Computed values

We ran MACE-MPA-0 (machine-learned potential) on monoclinic SnGe3Si2N8 (Pm, No. 6) and found that its cell volume per atom is 12.6 Å³ per atom.
We ran PET-OMat-S (machine-learned potential) on HfZr2NbO8 (Pmm2) and found that its cell volume per atom is 11.3 Å³ per atom.
We ran WC on cubic PtSb2 (Pa-3, No. 205) (on the lattice of AuSb2) and found that its N(E) within ~0.4 eV of E_F is 0.235 states/eV per atom.
When monoclinic ordered Sn0.5Si0.5Se2 (C2, No. 5) (-4.5% biaxial strain in the (010) plane) is calculated with GGA-PBE, the cell volume per atom is 31.6 Å³ per atom.
We ran GGA-PBE on CoPdSi2 (P21) (+3% biaxial strain in the (100) plane) and found that its theoretical energy band gap is 0.00 eV.
When a two-dimensional (2D) nanosheet of ScSb3Te6 is calculated with GGA-PBEsol, the formation energy from the elements is -0.36 eV atom⁻¹.
We ran PBE+U on triclinic La2FeSiO6 (P-1, No. 2) and found that its lattice parameter a is 5.390 Å, its b is 5.439 Å and its cell length c is 5.459 Å.
We ran PW91 on B2 AuZn (Pm-3m) and found that its N(E) within ~0.2 eV of E_F is 0.238 states/eV per atom, its Fermi-surface average of v_F is 14.90 10⁵ m/s, its Drude ħω_p (rms average over x, y and z) is 9.305 eV and its ⟨ρλ⟩ (orientational average) is 8.429 10⁻¹⁶ Ω m².
When Cs2MnCoI6 (P-3m1) is calculated with PET-OMat-S (machine-learned potential), the bulk modulus is 9 GPa.
We ran GGA-PBE on B2 RuAl (Pm-3m) (+2% uniaxial strain along [111], other dimensions held) (remark: without LO-TO splitting) and found that its top zone-centre optical mode is 306 cm-1.
We ran r²SCAN on ZrGe2O6 (C222) and found that its theoretical energy band gap is 4.77 eV.
We ran GLLB-SC on tetragonal InPS4 (I-4, No. 82) (+1% uniaxial strain along [100]) and found that its electron effective mass m* is 0.48 mₑ.
We ran PBE+U on rhombohedral Li2Eu2Fe15 (R-3m, No. 166) and found that its formation energy from the elements is 0.20 eV atom⁻¹.
When trigonal ScGe2SbTe5 (P3m1, No. 156) is calculated with GGA-PBE, the electron effective mass m* is 0.26 mₑ.
We ran GGA-PBE on tetragonal HfZrGe2O8 (I-4, No. 82) (+1% biaxial strain in the (100) plane) (remark: doubtful) and found that its electron effective mass m* is 0.79 mₑ.
When wurtzite BN (+3% biaxial strain in the (0001) plane) is calculated with PET-MAD-S 1.6 (machine-learned potential), the energy relative to the unstrained structure is 31.76 meV/atom and the mean in-plane normal stress in the tension-positive convention is 27.02 GPa.
We ran LDA on bcc Ta and found that its cell volume per atom is 17.1 Å³ per atom. In the lab, it shows a volume of 18.01 Å³/atom (diffraction).
We ran LDA on orthorhombic FeNiB2 (Pmn21, No. 31) (+2% biaxial strain in the (001) plane, other dimensions held) and found that its energy relative to the unstrained structure is 13.02 meV/atom and its mean in-plane normal stress in the tension-positive convention is 13.26 GPa.
We ran revPBE+D3(BJ) on orthorhombic SiO2 (Imma, No. 74) (+1.6% biaxial strain in the (100) plane) and found that its electron effective mass m* is 0.60 mₑ. Experimentally, SiO2 (amorphous) has an electron mass of 0.5 m_e (film, tunnelling effective mass, thermally grown thin oxide, Fowler-Nordheim tunnelling).
When cubic TiGeO4 (F-43m, No. 216) is calculated with r²SCAN (remark: doubtful), the electron effective mass m* is 6.21 mₑ.
When Cd2Sb2O7 (Fd-3m) is calculated with GGA-PBEsol, the electron effective mass m* is 0.19 mₑ.
When hexagonal MnZnSe2 (P-6m2, No. 187) is calculated with MACE-MPA-0 (machine-learned potential), the c44 is 20.46 GPa, the Poisson's ratio from the Hill-averaged bulk and shear moduli is 0.385, the isotropic aggregate V_P is 3.735 km s⁻¹, the polycrystalline transverse sound velocity is 1.616 km s⁻¹ and the Debye temperature from elastic constants is 189.2 K.
When rhombohedral GaS (R-3m, No. 166) is calculated with PBE+D3(BJ), the theoretical smallest valence-to-conduction band gap at the same k-point is 1.515 eV. Experiment gives GaS (3-layer polytype, R-3m) a band gap of 2.55 eV (film, room-temperature photoluminescence).
We ran PET-OMat-S (machine-learned potential) on Mg3Zn2O5 (I4/mmm) (at 10 GPa) and found that its cell volume per atom is 9.3 Å³ per atom.
We ran rigid-ion Morse (force field) on orthorhombic BaZrTi2O7 (Imma, No. 74) (remark: without LO-TO splitting) and found that its top zone-centre optical mode is 1095 cm-1.
When trigonal Si6C5Ge (P3m1, No. 156) is calculated with SevenNet-0 (machine-learned potential) (remark: doubtful: it includes the strain energy of another functional's geometry), the formation energy from the elements is -0.07 eV atom⁻¹.
When rhombohedral Ba2LaIrO6 (R-3, No. 148) is calculated with MACE-MPA-0 (machine-learned potential), the cell volume per atom is 16.2 Å³ per atom.
When 2H-SiC (P63mc) (-1% biaxial strain in the (0001) plane) is calculated with GW (G0W0 from LDA), the theoretical energy band gap is 3.10 eV. Experiment gives unstrained SiC (2H, P63mc) a band gap of 3.2 eV.
When WSiGe (P3212) (-0.75% uniaxial strain along [0001]) is calculated with MACE-MPA-0 (machine-learned potential) (remark: without LO-TO splitting), the top zone-centre optical mode is 339 cm-1.
When Ti2CSn MAX phase (P63/mmc, No. 194) (+1.6% biaxial strain in the (0001) plane, other dimensions held) is calculated with GGA-PBE, the N(E) within ~0.2 eV of E_F is 0.468 states/eV per atom.
When hexagonal WMoSe2Te2 (P-6m2, No. 187) is calculated with rVV10, the cell volume per atom is 23.9 Å³ per atom.
When Li4CTe6O (P-62m) is calculated with SevenNet-0 (machine-learned potential), the formation energy from the elements is -0.24 eV atom⁻¹.